Computed values

Compound	Symmetry	System	Method	Remark	Result	observed
K3Au3As2	R-3m	neutral potassium vacancy (18-fold site), 32-atom cell, chemical potentials of the pure elements	hybrid DFT (HSE06)	doubtful: it includes the strain energy of another functional's geometry	formation energy 2.12 eV	-
Sc4BiSb2	I-42d	neutral Bi vacancy, 28-atom cell, from the pure elements	optB88-vdW	doubtful: it includes the strain energy of another functional's geometry	formation energy 3.02 eV	-
KNa4I5	Immm	(100)-oriented surface, film thickness 6.9 Å	TASK	-	ionization potential 5.63 eV	-
Ni6SbTe2	I4mm	(100)-oriented surface, film thickness 5.6 Å	BEEF-vdW	doubtful: the cells may differ in a second way, such as a distortion that only some of them made, so their differences needn't come from the stated change	work function 4.75 eV	-
Zn3HgSe2Te2	Amm2	-	B1WC	-	calculated band gap 1.32 eV	-
NiAl12	Im-3	(001)-oriented surface, film thickness 3.7 Å	MACE-MPA-0 (machine-learned potential)	-	surface energy 0.96 J/m2	-
ZrSnS3Se	P1	-	r2SCAN+rVV10	-	lattice constant a 3.686 Å; lattice constant b 6.487 Å; lattice constant c 12.55 Å	-
La3Co3Bi	P63/m	-	SevenNet-l3i5 (machine-learned potential)	-	lowest optical phonon at the zone centre (negative if imaginary) 37.19 cm⁻¹	-
ZrTa3C4	R-3m	neutral tantalum vacancy (site 1 of 2), supercell size: 32 atoms	DFT-PBEsol	-	density of states within about 0.4 eV of the Fermi level 0.269 states/eV per atom	-
NbCrSi	P-62m	(10-10)-oriented surface, film thickness 22.8 Å	DFT-PBEsol	-	mean distance to the nearest neighbour 2.454 Å; distance between the film's outermost nuclei 21.32 Å; shortest distance between two atoms 2.317 Å	-
ScHfPd4Ga2	P-6m2	-	rev-vdW-DF2	-	density of states within about 0.4 eV of the Fermi level 0.544 states/eV per atom	-
TiNiSi	P-62m	(10-10)-oriented surface, film thickness 20.9 Å	hybrid DFT (HSE06)	-	calculated band gap 0.00 eV	-
SrPd2InSi	P4/nmm	-	hybrid DFT (HSE06)	-	density of states within about 0.4 eV of the Fermi level 0.438 states/eV per atom	-
LaRu2AlO6	Pmn21	-	hybrid DFT (HSE06)	-	density of states within about 0.4 eV of the Fermi level 0.270 states/eV per atom	-
EuIrSn2	Cmcm	(001)-oriented surface, film thickness 15.0 Å	DFT (r2SCAN)	-	density of states within about 0.2 eV of the Fermi level 0.898 states/eV per atom; spin polarisation near the Fermi level 51.37 %; largest spin moment on one atom 6.853 μB	-
VW	P4/nmm	(101)-oriented surface, film thickness 8.2 Å	DFT (LDA)	-	work function 4.46 eV	-
SnGeSb4Te8	Pm	two-dimensional (2D) nanosheet, 1L	rVV10	-	cleavage energy 0.46 J/m2	-
Ca2BN	C2/m	neutral calcium interstitial, supercell size: 24 atoms	MS0	-	density of states within about 0.4 eV of the Fermi level 0.325 states/eV per atom	-
ScPdAuZn	F-43m	neutral gold antisite on the palladium site, supercell size: 32 atoms	DFT (r2SCAN)	-	density of states within about 0.4 eV of the Fermi level 0.451 states/eV per atom	-
InSbO3	R-3	-	r2SCAN+D3(BJ)	-	hole mass (harmonic mean over directions) 2.101 m_e	-
MgBi2O6	P42/mnm	Au substituting for Mg, 1 in 4	hybrid DFT (HSE06)	doubtful: the moment doesn't fit the electron count, so bands are partly filled on this k-mesh	calculated widest gap near the Fermi level 0.350 eV; calculated gap between filled and empty levels 0.000 eV; net spin moment of the cell 1.25 μB; largest spin moment on one atom 0.543 μB	undoped MgBi2O6 (trirutile, P42/mnm): band gap = 1.66 eV (powder, UV-Vis diffuse reflectance)
CrCo3	I4/mmm	(100)-oriented surface, film thickness 3.5 Å	hybrid DFT (HSE06)	-	calculated band gap 0.00 eV	-
In2GaAlP4	Pm	neutral phosphorus interstitial, 32-atom cell, chemical potentials of the pure elements	MACE-MPA-0+D3(BJ) (machine-learned potential)	-	formation energy 2.35 eV	-
Ag2SiTe3	Imm2	(010)-oriented surface, film thickness 6.5 Å	hybrid DFT (HSE06)	-	calculated smallest direct gap 0.306 eV	-
RuCo6Zn	P4/mmm	-	SCAN+rVV10	-	magnetic moment 1.47 μB/atom	-
In3P2As	Pm	antimony-for-phosphorus substitution (site 3 of 4), x_Sb = 6.25%	DFT (r2SCAN)	-	lattice constant a 7.345 Å; lattice constant b 4.241 Å; lattice constant c 10.39 Å; mean distance from the doped site to its 4 nearest neighbours 2.763 Å; change in volume per atom 1.339 %	-
Pd2TeSe2S	P21	(100)-oriented surface, film thickness 12.2 Å	rev-vdW-DF2	doubtful: it includes the strain energy of another functional's geometry	surface energy 0.65 J/m2	-
Sc12FeAl3	P4/mmm	manganese-for-scandium substitution (site 2 of 5), 1/24 substitution	DFT (r2SCAN)	doubtful	substitution energy 0.35 eV	-
Nb4Mo	I4/m	(110)-oriented surface, film thickness 10.3 Å	DFT (LDA)	-	work function 3.41 eV	-
BaLaTe2	R3m	neutral La-on-Ba antisite, 28-atom cell, from the pure elements	DFT (r2SCAN)	-	formation energy 0.66 eV	-
LiSr3TaO6	R-3c	neutral tantalum antisite on the lithium site, 44-atom cell, chemical potentials of the pure elements	DFT-PBEsol	-	formation energy 3.65 eV	-
Ti2CoCu3Al2	Pm	-	optB88-vdW	doubtful: it includes the strain energy of another functional's geometry	formation energy -0.20 eV/atom	-